DFT (r2SCAN) run on YLuAl₂O₆ in P-3m1 finished: atomic volume = 11.5 A^3/atom
rVV10 run on C14H10 in P21 finished: atomic volume = 9.4 A^3/atom [measured: volume = 10.09 Å³/atom (diffraction)]
DFT (r2SCAN) run on LaCuGa₃ in I4mm, +1% strain applied along the [110] axis finished: atomic volume = 19.2 A^3/atom [measured: unstrained LaCuGa3 (I4mm): volume = 19.17 Å³/atom (293 K, diffraction)]
DFT (PBEsol) run on Ga₄AlB₃P₈ in Pmm2 finished: atomic volume = 16.7 A^3/atom
DFT (PBEsol) run on tetragonal rutile SnO₂, -2.25% (100) biaxial strain finished: atomic volume = 12.0 A^3/atom [measured: unstrained SnO2 (P42/mnm): volume = 11.92 Å³/atom (diffraction)]
DFT (PBEsol) run on Mn₂Co₄SiGe in P4/mmm, -2% (001) biaxial strain finished: atomic volume = 10.8 A^3/atom
hybrid DFT (HSE06) run on Ga₄Al₃P₂As₅ in Imm2, under an applied pressure of 2 GPa finished: atomic volume = 21.6 A^3/atom
PET-MAD-S 1.6+D3(BJ) (machine-learned potential) run on CsK₂I₃ in P-3m1 finished: atomic volume = 46.9 A^3/atom
OFR2 run on V₂Pt₆B in Fm-3m finished: atomic volume = 14.3 A^3/atom
CHGNet 0.3.0 (machine-learned potential) run on LiAs₃O₈ in C2/m finished: atomic volume = 12.3 A^3/atom
PET-OMat-S (machine-learned potential) run on TiCo2RuSi5 in P3m1 (remark: doubtful: it relaxed to a cell whose proportions differ from the given one's by over 8%) finished: atomic volume = 14.2 A^3/atom
DFT (PBEsol) run on Ga₇N₃As₄ in R3m finished: atomic volume = 17.5 A^3/atom
DFT (PBEsol) run on Zr12AlSi5C6 in P-62m finished: atomic volume = 16.0 A^3/atom
DFT (PBEsol) run on Pb₃BeSSe₃ in Cm finished: atomic volume = 26.5 A^3/atom
EAM (force field) run on PtCoAl in C2/m finished: atomic volume = 13.7 A^3/atom
DFT (LDA) run on CsCl-type PdAl, -0.8% (001) biaxial strain (remark: doubtful: the k-mesh, or the interpolation on it, may be too coarse) finished: atomic volume = 13.8 A^3/atom
PET-MAD-S 1.6 (machine-learned potential) run on Hf₂CSe MAX phase finished: atomic volume = 15.8 A^3/atom
DFT (PBEsol) run on Ba₂OTe in P4/nmm, -3% (001) biaxial strain finished: atomic volume = 29.9 A^3/atom [measured: unstrained Ba2OTe (P4/nmm): volume = 31.49 Å³/atom (200 K, diffraction)]
DFT (r2SCAN) run on LiTaO₃ in Pnma, under an applied pressure of 3 GPa finished: atomic volume = 9.6 A^3/atom [measured: LiTaO3 (R3c) at ambient pressure: volume = 10.57 Å³/atom (293 K, diffraction)]
HSE06+D3 run on C₈H₉IN₂O₃ in P-1 finished: atomic volume = 11.3 A^3/atom
CHGNet 0.3.0 (machine-learned potential) run on Zn₂Ge₂PAs₃ in P1, -1% strain applied along the [100] axis finished: atomic volume = 22.9 A^3/atom
DFT (PBEsol) run on Cs₄IrS₄ in C2/m, -1.5% strain applied along the [100] axis (remark: not the ground state) finished: atomic volume = 34.3 A^3/atom
hybrid DFT (HSE06) run on delta-TaN, under an applied pressure of 2.5 GPa finished: atomic volume = 10.4 A^3/atom [measured: TaN (P6/mmm) at ambient pressure: volume = 11.28 Å³/atom (diffraction)]
SOGGA11 run on Hf₂TiSi₂ in C2/m finished: atomic volume = 18.3 A^3/atom
DFT (PBEsol) run on Fe9Al8In4 in P1, +0.75% biaxial strain in the (100) plane finished: atomic volume = 14.4 A^3/atom
MACE-MPA-0 (machine-learned potential) run on Fe₂Co₂Pd₃ in R3m, +1.6% (0001) biaxial strain finished: atomic volume = 13.7 A^3/atom
rev-vdW-DF2 run on Hf₂SnS₄Se₂ in P3m1, under an applied pressure of 0.5 GPa finished: atomic volume = 23.0 A^3/atom
rev-vdW-DF2 run on Re₃Ge in Pm-3n finished: atomic volume = 14.9 A^3/atom
DFT (r2SCAN) run on Hf3Zr5Zn2 in Amm2 finished: atomic volume = 21.1 A^3/atom
DFT (PBEsol) run on K₂PdNiH₆ in P-3m1 finished: atomic volume = 13.4 A^3/atom
GFN1-xTB (tight binding) run on W3MoS8 in Imm2, at 4 GPa finished: atomic volume = 16.2 A^3/atom
mBEEF run on TiFeNiGa in F-43m (remark: not the ground state) finished: atomic volume = 12.3 A^3/atom